Simulation summary

## ErGePd in P-62m, hexagonal
DFT-PBE results
formation energy: -0.90 eV/atom

## Mg7Zn in Im-3m
DFT (r2SCAN) results
volume: 21.1 Å³/atom

## K2Ni3Se4 in Fddd, orthorhombic
r2SCAN+rVV10 results
magnetic moment: 0.00 μB/atom

## KN2NaO6 in Pc, monoclinic
r2SCANh results
calculated least direct gap: 4.77 eV
density: 2.23 g/cm³
energy above competing phases: 25 meV/atom

## B2KO6Ta in R-3, rhombohedral
DFT (r2SCAN) results
volume: 12.5 Å³/atom

## B2 CoHf
DFT (r2SCAN) results
magnetisation μ0M in r2SCAN: 0.35 T

## GaHg3La2 in P6/mmm, hexagonal
DFT (r2SCAN) results
bulk modulus: 63 GPa

## B2Re3U in P6/mmm, hexagonal
DFT (r2SCAN) results
largest atomic moment: 1.71 μB
magnetisation: 0.22 T
size of the spin polarisation at Fermi level: 2 %
lead of parallel spins over the best other order: 11 meV per magnetic atom

## BiK6Te3V in P63mc, hexagonal
DFT (r2SCAN) results
density: 3.26 g/cm³
energy above competing phases: 75 meV/atom
cohesive energy: 2.64 eV/atom

## F4O2Te2 in P21/c, monoclinic
r2SCAN+rVV10 results
formation energy: -1.83 eV/atom

## CsLuSe5Zn3 in R3m, rhombohedral
DFT (r2SCAN) results
calculated band gap: 2.04 eV

## As2MgMn2 in P42/nmc, tetragonal
r2SCAN+rVV10 results
magnetic moment: 0.00 μB/atom

## Er2K3Sb3 in Cmcm, orthorhombic
DFT (r2SCAN) results
density: 4.35 g/cm³
energy above competing phases: 110 meV/atom

## BeClF in P212121, orthorhombic
PBE0 results
band gap by PBE0: 8.94 eV

## Br8CdSr3 in R-3m, rhombohedral
vdW-DF3-opt2 results
density: 4.12 g/cm³
energy above competing phases: 72 meV/atom

## chalcopyrite CuGaTe2 (102) surface
DFT (r2SCAN) results
surface energy: 0.40 J/m2

## Cl2HTi in C2/m, monoclinic
r2SCAN+U results
density: 2.44 g/cm³
energy above competing phases: 151 meV/atom

## Zr2Se3S in P-3m1
hybrid DFT (HSE06) results
calculated least direct gap: 1.25 eV

## Ba3ClLuS4 in I4/mcm, tetragonal
DFT (r2SCAN) results
formation energy: -2.44 eV/atom

## Bi3CaK2 in P63/mmc, hexagonal, without spin polarization
DFT-PBE results
density: 5.67 g/cm³
cohesive energy: 2.38 eV/atom
states at Fermi level: 0.26 per eV per atom

## AgAsNiO4 in R-3, rhombohedral
DFT (r2SCAN) results
formation energy: -1.07 eV/atom

## Ba3GeO5 in I4/mcm, tetragonal, without spin polarization
DFT (r2SCAN) results
density: 6.02 g/cm³
cohesive energy: 5.42 eV/atom
measured: Ba3GeO5 (tetragonal): density 5.79 g/cm³

## F6MnNaV in P-31c, trigonal
DFT-PBE results
largest atomic moment: 4.23 μB
magnetisation: 0.30 T

## HgMnO6Te in P312, trigonal
a Pourbaix diagram (r2SCAN+U, with tabulated energies of ions and oxides) results
largest share of its atoms other than O and H that dissolve or leave as gas at pH 0 from 1.23 to 1.8 V: 100 %
volume of the solids with oxygen that it turns into where it is least stable at pH 0 from 1.23 to 1.8 V, over its own: 0.0

## GdSn2 in Cmcm, orthorhombic
DFT (r2SCAN) results
magnetic moment: 0.00 μB/atom

## Fe3Li2O8Ru in C2/m, monoclinic
r2SCAN+U results
formation energy: -1.70 eV/atom

## F6TcZn in R-3, rhombohedral
DFT (r2SCAN) results
bulk modulus: 29 GPa

## NbO5Th2 in I4/m, tetragonal
DFT (r2SCAN) results
volume: 14.5 Å³/atom

## LiO2Yb in I41/amd, tetragonal
the free ion's multiplets results
free f ion's effective moment at 300 K: 4.5 μB

## AlCrHgS4 in Imma, orthorhombic
DFT (r2SCAN) results
magnetic moment: 0.00 μB/atom

## Ba8NiSi in P4/nmm, tetragonal
DFT (r2SCAN) results
calculated band gap: 0.00 eV

## Cu2F10Mn3 in P-1, triclinic
r2SCAN+U results
largest atomic moment: 4.18 μB
magnetisation: 0.83 T
lead of parallel spins over the best other order: -63 meV per magnetic atom